With HISS, we obtain for a 2D sheet of AlOCl a calculated max. energy gap near E_F of 6.683 eV and a calculated E_LUMO − E_HOMO of 6.683 eV.
With HSE06, we obtain for Ga6PSb5 (Pmm2, orthorhombic) a calculated max. energy gap near E_F of 0.700 eV and a calculated E_LUMO − E_HOMO of 0.700 eV.
Calculations on nitrogen replacing oxygen (NO) in NaLiSeO4 (I-4, tetragonal) (N doping level: 6.25%) with evGW0@r2SCAN yield a calculated max. energy gap near E_F of 5.142 eV and a calculated E_LUMO − E_HOMO of 5.142 eV.
Calculations on a neutral missing tellurium atom (VTe) (site 3 of 5) in Mg2Cd4SeTe5 (Pmm2, orthorhombic) (simulation box of 24 atoms) with HSE06 yield a calculated max. energy gap near E_F of 1.628 eV and a calculated E_LUMO − E_HOMO of 1.628 eV.
Experiment gives Ba2WO5 (Pnma) a band gap of 3.9 eV (powder, UV-vis diffuse reflectance). Calculations on Ba2WO5 (Pnma, orthorhombic) with r2SCANh yield a calculated max. energy gap near E_F of 4.092 eV and a calculated E_LUMO − E_HOMO of 4.092 eV.
Calculations on O substituting for N in Al4NP3 (Cm) (16.7% O) with TASK yield a calculated max. energy gap near E_F of 1.504 eV and a calculated E_LUMO − E_HOMO of 0.000 eV.
Calculations on ordered PbS0.75Se0.25 (R-3m, rhombohedral) with HLE17 yield a calculated max. energy gap near E_F of 1.271 eV and a calculated E_LUMO − E_HOMO of 1.271 eV.
When undoped Zn2TiO4 (cubic inverse spinel, Fd-3m) is measured, the optical gap is 3.44 eV (direct Tauc plot, phase assigned within multiphase powder, diffuse reflectance Tauc plot). Calculations on Bi substituting for Zn (6-fold site) in Zn2TiO4 (P4322) (1 in 8) with DSH (remark: doubtful) yield a calculated max. energy gap near E_F of 2.259 eV.
Calculations on a neutral missing sulfur atom (VS) (site 3 of 3) in CdZn5S3Se3 (R3, rhombohedral) (simulation box of 24 atoms) with HSE06 yield a calculated max. energy gap near E_F of 2.084 eV and a calculated E_LUMO − E_HOMO of 2.084 eV.
Calculations on fluorine replacing oxygen (FO) (next to 1 Nb) in Mg3Nb2O8 (C2/m, monoclinic) (1/16 substitution) with DSH (remark: doubtful) yield a calculated max. energy gap near E_F of 4.049 eV.
Calculations on indium replacing cadmium (InCd) (next to 2 S and 2 Se) in ordered CdS0.75Se0.25 (P-4m2, tetragonal) (1/16 substitution) with vdW-DF-C09 yield a calculated max. energy gap near E_F of 0.794 eV and a calculated E_LUMO − E_HOMO of 0.000 eV.
Calculations on Nb3Ni5Sb5 (C2, monoclinic) with DD-r2SCANH yield a calculated max. energy gap near E_F of 0.691 eV and a calculated E_LUMO − E_HOMO of 0.691 eV.
With HISS, we obtain for gallium replacing germanium (GaGe) in orthorhombic perovskite ZnGeO3 (1/8 substitution) a calculated max. energy gap near E_F of 4.679 eV, a calculated E_LUMO − E_HOMO of 0.147 eV, a total magnetic moment per cell of 1 Bohr magnetons and a maximum spin magnetic moment on a single atom of 0.224 Bohr magnetons.
With mBEEF, we obtain for gold replacing magnesium (AuMg) in MgZn3SSe3 (Cm, monoclinic) (1/4 substitution) (remark: doubtful: the moment doesn't fit the electron count, so bands are partly filled on this k-mesh) a calculated max. energy gap near E_F of 1.753 eV and a calculated E_LUMO − E_HOMO of 0.000 eV.
Calculations on Mg2CdS2Se (Cmc21) with r2SCANh yield a calculated max. energy gap near E_F of 3.536 eV and a calculated E_LUMO − E_HOMO of 3.536 eV.
With HSE06, we obtain for MgCd5S2Te4 (P3m1) a calculated max. energy gap near E_F of 1.072 eV and a calculated E_LUMO − E_HOMO of 1.072 eV.
Calculations on neutral oxygen at an interstitial site (O_i) in SrCaY4S8 (R3m, rhombohedral) (simulation box of 28 atoms) with DD-PBE0 yield a calculated max. energy gap near E_F of 3.985 eV and a calculated E_LUMO − E_HOMO of 3.985 eV.
Measurements on undoped C (diamond, Fd-3m) find a band gap of 5.5 eV (bulk). Calculations on substitutional chlorine (ClC) in rhombohedral graphite (C) (R-3m, rhombohedral) (Cl doping level: 3.12%) with HSE06 (remark: doubtful) yield a calculated max. energy gap near E_F of 0.347 eV and a total magnetic moment per cell of 1 Bohr magnetons.
With rVV10, we obtain for Hf3Zr2SSe9 (P3m1, trigonal) a calculated max. energy gap near E_F of 0.357 eV and a calculated E_LUMO − E_HOMO of 0.357 eV.
With HSE06, we obtain for germanium replacing phosphorus (GeP) (site 4 of 5) in In5GaP5As (P3m1, trigonal) (1/20 substitution) a calculated max. energy gap near E_F of 0.541 eV and a calculated E_LUMO − E_HOMO of 0.000 eV.
With RS-DDH, we obtain for FrRb2Ag3As2 (R-3m) a calculated max. energy gap near E_F of 2.023 eV and a calculated E_LUMO − E_HOMO of 2.023 eV.
Calculations on Sr3Bi2Se6 (R-3m, rhombohedral) with r2SCAN+D3(BJ) yield a calculated max. energy gap near E_F of 0.992 eV and a calculated E_LUMO − E_HOMO of 0.992 eV.
In the lab, undoped AgAlO2 (orthorhombic β, Pna21) shows a band gap of 2.95 eV. With HSE06, we obtain for cobalt replacing silver (CoAg) in beta-AgAlO2 (1/8 substitution) (remark: doubtful: the moment doesn't fit the electron count, so bands are partly filled on this k-mesh) a calculated max. energy gap near E_F of 1.984 eV, a calculated E_LUMO − E_HOMO of 0.000 eV, a total magnetic moment per cell of 2.499 Bohr magnetons and a maximum spin magnetic moment on a single atom of 2.708 Bohr magnetons.
Calculations on a neutral missing tantalum atom (VTa) in K4Ta3BiO12 (Im-3m, cubic) (simulation box of 40 atoms) with HISS (remark: doubtful: the run may have ended in a false, metastable or unconverged electronic or spin state) yield a calculated max. energy gap near E_F of 1.343 eV, a calculated E_LUMO − E_HOMO of 0.000 eV and a maximum spin magnetic moment on a single atom of 0.787 Bohr magnetons.
With HSE06+D3(BJ), we obtain for scandium replacing zirconium (ScZr) in Zr2Sn2PtS10 (P-3m1, trigonal) (1/6 substitution) a calculated max. energy gap near E_F of 0.821 eV and a calculated E_LUMO − E_HOMO of 0.000 eV.
With GGA-PBEsol, we obtain for silver replacing mercury (AgHg) in Cd2HgS3 (Cc, monoclinic) (1/6 substitution) a calculated max. energy gap near E_F of 0.451 eV and a calculated E_LUMO − E_HOMO of 0.000 eV.
Calculations on hafnium replacing tantalum (HfTa) in Ca2Ta2O7 (C2/m, monoclinic) (1/6 substitution) with r2SCANh yield a calculated max. energy gap near E_F of 4.982 eV, a calculated E_LUMO − E_HOMO of 1.051 eV, a total magnetic moment per cell of 1 Bohr magnetons and a maximum spin magnetic moment on a single atom of 0.463 Bohr magnetons.
Calculations on In4GaP2Sb3 (P1) with PBE0+SOC yield a calculated max. energy gap near E_F of 0.861 eV and a calculated E_LUMO − E_HOMO of 0.861 eV.
With r2SCANh, we obtain for α-TeVO4 a calculated max. energy gap near E_F of 2.211 eV, a calculated E_LUMO − E_HOMO of 2.211 eV and a maximum spin magnetic moment on a single atom of 0.816 Bohr magnetons.
With HSE06, we obtain for In3Ga2Al3As8 (Cm, monoclinic) a calculated max. energy gap near E_F of 1.002 eV and a calculated E_LUMO − E_HOMO of 1.002 eV.
Calculations on BaCe2ZnS5 (I4/mcm, tetragonal) with HSEsol (remark: doubtful: the cells may be in different spin or electronic states, so their differences needn't come from the stated change) yield a calculated max. energy gap near E_F of 1.507 eV and a calculated E_LUMO − E_HOMO of 1.507 eV.
With HSE06, we obtain for arsenic replacing sulfur (AsS) (next to 1 Th) in Cs2BaThS4 (P2/m, monoclinic) (As doping level: 25%) (remark: doubtful) a calculated max. energy gap near E_F of 1.101 eV, a total magnetic moment per cell of 0.333 Bohr magnetons and a maximum spin magnetic moment on a single atom of 0.120 Bohr magnetons.